Simulation summary

According to RPBE, Si2CGe in R3m (remark: doubtful: it includes the strain energy of another functional's geometry) has a formation energy of 0.43 eV per atom. According to rSCAN, ordered K2AgAs0.5P0.5 in Amm2 (remark: doubtful: it includes the strain energy of another functional's geometry) has a formation energy of -0.45 eV per atom. At the MACE-MPA-0 (machine-learned potential) level, ordered Sn0.5Ge0.5N in Ima2 shows a formation energy of 0.08 eV per atom. At the PET-OMAD-S (machine-learned potential) level, TiTaSi4 in P2/c shows a formation energy of -0.63 eV per atom. At the GGA-PBE level, ordered CdSi0.5Ge0.5O3 in R-3 shows a formation energy of -1.58 eV per atom. According to GGA-PBE, ordered KNaSi0.75Ge0.25As2 in C2 has a formation energy of -0.37 eV per atom. At the GGA-PBEsol level, Al2Ga4P3As3 in P1 shows a formation energy of -0.40 eV per atom. At the GGA-PBE level, TiTaNbC3 in P3m1 (remark: doubtful: it includes the strain energy of another functional's geometry) shows a formation energy of -0.73 eV per atom. At the GGA-PBE level, ordered K0.25Rb0.75CdCl3 in Im-3m shows a formation energy of -1.48 eV per atom. According to DFT-LDA, tetragonal germanium dioxide (remark: doubtful: it includes the strain energy of another functional's geometry) has a formation energy of -2.04 eV per atom. In the lab, it shows a formation enthalpy of -580.1 kJ/mol (298.15 K). According to DFT-LDA, Sn2S3Se in Pm (remark: doubtful: it includes the strain energy of another functional's geometry) has a formation energy of -0.46 eV per atom. At the GGA-PBEsol level, ordered W0.5Mo1.5PtAg in Pm shows a formation energy of 0.18 eV per atom. At the PET-OMat-S+D3(BJ) (machine-learned potential) level, a two-dimensional (2D) nanosheet of ordered Sb2S1.5Te1.5 in Cm (1 layer) shows a formation energy of -0.13 eV per atom. According to PET-OMAD-S (machine-learned potential), TaW2MoS8 in P1 (remark: doubtful: it includes the strain energy of another functional's geometry) has a formation energy of -1.00 eV per atom. According to r²SCAN, InScO3 in R3c has a formation energy of -2.81 eV per atom. According to r²SCAN, TaGe2Sb in R3m (remark: doubtful: it includes the strain energy of another functional's geometry) has a formation energy of 0.26 eV per atom. At the GGA-PBEsol level, ordered K2NaAlAs0.5P1.5 in Cm (remark: doubtful: it includes the strain energy of another functional's geometry) shows a formation energy of -0.55 eV per atom. According to GGA-PBEsol, VTaO4 in Cmmm has a formation energy of -2.62 eV per atom. According to DFT-LDA, ordered Ta3.5Nb0.5CN in Pm (remark: doubtful: it includes the strain energy of another functional's geometry) has a formation energy of -0.96 eV per atom. At the SevenNet-0+D3(BJ) (machine-learned potential) level, ferroelectric lithium tantalate in R3c shows a formation energy of -2.80 eV per atom. As measured, it has a formation enthalpy of -2.9418 eV/atom (hexagonal, 298 K). At the GGA-PBE level, ordered NiGe0.5Si0.5 in P2_1 shows a formation energy of -0.27 eV per atom. According to PET-MAD-S 1.6 (machine-learned potential), Li2LuCl5 in I4/m has a formation energy of -2.27 eV per atom. According to PBE+D3(BJ), HfSnSe4 in P2/m has a formation energy of -0.80 eV per atom. According to PET-OMat-S (machine-learned potential), ordered AlP0.8As0.2 in R3m has a formation energy of -0.59 eV per atom.